First-principles data

TiWSi4 (Amm2); r²SCAN (remark: doubtful: it includes the strain energy of another functional's geometry); formation energy: -0.17 eV/atom
Cu2InN (Cmcm); PET-MAD-S 1.6 (machine-learned potential); formation energy: 0.38 eV/atom
Bi8Se3Te (P3m1); PET-OMAD-S (machine-learned potential) (remark: doubtful: it includes the strain energy of another functional's geometry); formation energy: -0.17 eV/atom
AgTlTe (Pnma); optB88-vdW; volume: 29.8 Å³/atom [experimental value: volume 27.44 Å³/atom (diffraction)]
MgCdS2 (R3m); PBEsol; hole mass (harmonic mean over directions): 0.445 m_e
β-lithium gallate; PBEsol; formation energy: -2.10 eV/atom
Co2PtNi2 (R3m); PBEsol; formation energy: 0.05 eV/atom
GeGa2S4 (R-3m); LDA; volume: 18.4 Å³/atom